Within HSE06, BaBi3Te3IF4 in P3m1 is found to have a computed least direct gap of 1.92 eV and a computed band gap with spin-orbit coupling of 1.01 eV.
MnCrOF2 in P2_1, #4 was studied in r2SCAN+U, where its computed least direct gap equals 2.01 eV.
Within HSE06, K3DyF6 in Fm-3m (remark: 4f levels left out) is found to have a computed least direct gap of 7.93 eV and a computed band gap with spin-orbit coupling of 7.85 eV.
Within r2SCAN+rVV10, Sb2SiS5 in P-1, #2 is found to have a computed least direct gap of 2.24 eV.
Ba2Ni2O5 in I4_1/amd, #141 was studied in HSE06, where its computed least direct gap equals 3.13 eV.
TeS2 in C2, #5 was studied in HSE06, where its computed least direct gap equals 2.22 eV.
Cu2MoO5 in C2/m, #12 was studied in r2SCAN+U, where its computed least direct gap equals 1.08 eV.
Sr2Sc2Se5 in Cmc2_1, #36 was studied in r²SCAN, where its computed least direct gap equals 1.94 eV.
VTe2 in Pnnm, #58 was studied in r2SCAN+rVV10, where its computed least direct gap equals 0.38 eV.
Within HSE06, Na2CdTe2 in Ibam is found to have a computed least direct gap of 2.23 eV.
Within HSE06, K2PdH4 in I4/mmm, #139 is found to have a computed least direct gap of 3.91 eV.
Si3BC3S in P-3m1, #164 was studied in HSE06, where its computed least direct gap equals 3.33 eV.
Within HSE06, B24C3O2 in Cm, #8 is found to have a computed least direct gap of 3.72 eV.
Within HSE06, Zr5P10O28F14 in C2/m, #12 is found to have a computed least direct gap of 6.09 eV.
CsCr2OsO6 in P6_322, #182 was studied in r2SCAN+U, where its computed least direct gap equals 1.60 eV.
CrSbS3 in Pnma was studied in HSE06, where its computed least direct gap equals 2.15 eV.
Cu3InO6 in Cmmm was studied in r2SCAN+U, where its computed least direct gap equals 0.74 eV.
Within HSE06, Cs2(O3)2(O2)Cl2 in Cmmm, #65 is found to have a computed least direct gap of 1.49 eV and a computed band gap with spin-orbit coupling of 1.47 eV.
Within HSE06, NiO in Fm-3m is found to have a computed least direct gap of 5.02 eV. When NiO (R-3m) is measured, the band gap is 4.0 eV (powder, O K-edge x-ray emission and absorption).
La2PNSe4 in P2_1, #4 was studied in r2SCAN+rVV10, where its computed least direct gap equals 1.09 eV.
CaP4 in P2_1/c, #14 was studied in r²SCAN, where its computed least direct gap equals 1.17 eV.
Within HSEsol, HgSiS2F6 in P-1, #2 is found to have a computed least direct gap of 2.05 eV, a computed band gap with spin-orbit coupling of 1.88 eV, a density of 4.51 g/cm³ and an energy above competing phases of 144 meV/atom.
K2TlBi2F10 in Pmmm, #47 was studied in HSE06, where its computed least direct gap equals 3.13 eV and its computed band gap with spin-orbit coupling equals 2.61 eV.
Ga2GeSi2Te3 in R3m, #160 was studied in HSE06, where its computed least direct gap equals 0.82 eV and its computed band gap with spin-orbit coupling equals 0.42 eV.